[PBEsol] ordered Ta1.6Nb0.4C [C2/m], +4.5% uniaxial strain parallel to [100]: theoretical bandgap energy = 0.00 eV
[PET-MAD-S 1.6 (machine-learned potential)] K2AgF4 [C2/m]: enthalpy of formation = -2.25 eV atom⁻¹
[r²SCAN] HfPtSi [F-43m]: enthalpy of formation = -1.10 eV atom⁻¹
[HSE06@PBE] 2H-carborundum: theoretical bandgap energy = 3.22 eV [measured: band gap 3.3 eV (2H, indirect)]
[MACE-MPA-0 (machine-learned potential)] NbSe2, sheet, -1.5% biaxial strain in its plane: strain energy Es = 4.508 meV/atom, average in-plane stress (tensile positive) = -1.390 N/m
[SevenNet-l3i5+D3(BJ) (machine-learned potential)] WSSe [R3m]: lowest Γ-point phonon frequency excluding acoustic modes (imaginary reported as negative) = 163.9 cm⁻¹
[HSE06@PBE] InGaO3 [R32], (10-10) in-plane biaxial strain of -1.5%: theoretical bandgap energy = 3.30 eV [measured: unstrained InGaO3 (β-Ga2O3 type, C2/m): band gap 3.3 eV (approximate)]
[PBEsol] Sc2SbAsSe3Te3, 2D sheet (remark: doubtful): electron affinity (EA) = 4.16 eV
[r²SCAN] WTi3Si2Ge2 [Pm], -3.6% biaxial strain in the (001) plane, other dimensions held (remark: doubtful: the average over energy may be far from the value at the Fermi level itself, and can even change the other way): electronic DOS in a window of about ±0.2 eV centered on the Fermi energy = 0.408 states/eV per atom
[optB88-vdW] Cu6SbAsSe8 [Amm2], (001) in-plane biaxial strain of -0.75%: theoretical bandgap energy = 0.00 eV
[PBE+D3] BiSbTe3 [Cm]: theoretical bandgap energy = 0.00 eV
[PBE] CoPd2Ni [Pmm2]: net spin moment = 0.81 μB/atom
[r²SCAN] PtGeSb2TeSe4 [Cm]: mean distance between the platinum site and the 6 closest atoms = 2.695 angstrom
[PET-MAD-S 1.6 (machine-learned potential)] In2GaN3 [P3m1], +3% shear strain between [1-100] and [0001]: strain energy Es = 2.209 meV/atom, shear stress τ = 1.649 GPa
[r²SCAN+rVV10] Na4Co4PAs3 [Pmm2]: electronic DOS in a window of about ±0.4 eV centered on the Fermi energy = 0.629 states/eV per atom
[PBEsol] MgHf2O5 [Cmcm], ε = +2.25% along [001], all other strain components zero: average electron effective mass = 0.46 m₀
[PBE] TaNbO5 [Pmm2], (100) in-plane biaxial strain of -1%: volume per atom = 14.0 Å3/atom
[PET-MAD-S 1.6+D3(BJ) (machine-learned potential)] fluorite-type magnesium difluoride: volume per atom = 9.8 Å3/atom [measured: MgF2 (P42/mnm): volume 10.88 Å³/atom (diffraction)]
[PBE] Sr2TiNbO6 [P4/mmm], -3% biaxial strain in the (001) plane, other dimensions held: electronic DOS in a window of about ±0.2 eV centered on the Fermi energy = 0.185 states/eV per atom, strain energy Es = 34.83 meV/atom, mean biaxial stress (tension positive) = -15.27 GPa
[PET-OMat-S (machine-learned potential)] titanium [Fm-3m], +0.8% uniaxial strain parallel to [110]: strain energy Es = 0.306 meV/atom, σ_uniaxial (tensile > 0) = 0.709 GPa
[PBEsol] ScAuGe [P42/mmc]: electronic DOS in a window of about ±0.4 eV centered on the Fermi energy = 0.641 states/eV per atom, energy per atom referenced to the F-43m atomic arrangement = 340.9 meV/atom
[LDA] InGa2AlO6 [R3], (0001)-plane biaxial strain: -4.5%, cell clamped out of plane (remark: doubtful): hole effective mass mh* harmonically averaged over directions = 2.124 m₀
[LDA] SnO [Pmn21], -1.2% biaxial strain in the (010) plane: volume per atom = 17.4 Å3/atom [measured: unstrained SnO (P4/nmm): volume 17.48 Å³/atom (diffraction)]
[PBE] ordered In0.5Ga0.5P [Cm], +0.75% uniaxial strain parallel to [100]: hole effective mass mh* harmonically averaged over directions = 0.174 m₀, strain energy Es = 0.394 meV/atom, σ_uniaxial (tensile > 0) = 0.750 GPa
[PBEsol] Zr5CN4 [C2/m], (001) in-plane biaxial strain of +2%: largest Zr–ligand distance in the first coordination shell = 2.356 angstrom, out-of-plane strain normal to (001) = -1.109 %
[r²SCAN] B1 chromium mononitride (remark: not the ground state; doubtful): volume per atom = 9.2 Å3/atom [measured: volume 8.92 Å³/atom (diffraction)]
[PBEsol] Zn3Al2Ge3N8 [Pm], -2.4% uniaxial strain along [100]: volume per atom = 11.4 Å3/atom
[PBE] Nb4AlC3 [P6_3/mmc], (11-20) in-plane biaxial strain of -0.75%: theoretical bandgap energy = 0.00 eV [measured: unstrained Nb4AlC3 (Ti4AlN3 type, P63/mmc): band gap 0 eV (metallic, no gap)]
[PBEsol] Nb4N [Pm-3m] (remark: without LO-TO splitting): highest Γ-point phonon frequency = 603 cm⁻¹
[rVV10] molybdite (molybdic oxide): incompressibility = 57 GPa
[HSE06] Bi2ScSbSe2Te4, sheet, +6% biaxial strain in its plane: theoretical bandgap energy = 1.16 eV
[PBE] manganese metal [Im-3m]: volume per atom = 11.0 Å3/atom [measured: Mn (I-43m): volume 12.20 Å³/atom (diffraction)]